DFT results

Formula	Space group	System	Functional	Remark	Computed energy band gap [eV]	measured
ZnHfPtPd	F-43m	-	HSE	-	0.00	-
Cu3Mg3S4Te2	P3m1, No. 156	-	MS0	-	0.00	-
SrSb2O4	C2/m, No. 12	-	r²SCAN	-	3.32	-
HfLaNO2	I212121, No. 24	-	HSE	-	3.25	HfLaNO2 (Pnma): band gap 3.35 eV
InS	R-3m, No. 166	-	MN12-SX	-	1.22	InS (β, orthorhombic, Pnnm): band gap 2.07 eV (indirect)
ordered Sn0.4Si0.6	Cm, No. 8	-	r²SCAN	doubtful: the gap is so narrow that the bands may be crossed or inverted	0.09	-
Mo3Ti3Ge2Si	P-62m, No. 189	-	PBEsol+DMFT	-	0.00	-
SnMn	P6/mmm, No. 191	-	PBEsol+DMFT	-	0.00	-
ordered AlSiAs0.5P0.5	Cm, No. 8	-	AM05	-	0.98	-
In2Mg3O6	R3m, No. 160	-	GW (G0W0 from HSE06)	-	3.45	-
δ-SnAu	P63/mmc, No. 194	+2.4% biaxial strain in the (0001) plane, other dimensions held	PBEsol+SOC	-	0.00	unstrained SnAu (B8_1, P63/mmc): band gap 0 eV (a metal, no gap)
AlCd4Ir4B	C2/m, No. 12	-	BEEF-vdW	-	0.00	-
ordered Ge0.5Si0.5C	P-4m2, No. 115	at 8 GPa	GGA-PBEsol	-	1.36	-
Pb2Y	Cmcm, No. 63	+0.75% biaxial strain in the (100) plane	HSEsol+SOC	-	0.00	-
ZnMg2O3	P-3m1, No. 164	-	HSE	-	4.97	-
L10 MnPt	-	-	HSE	-	0.00	band gap 0 eV (metallic, no gap)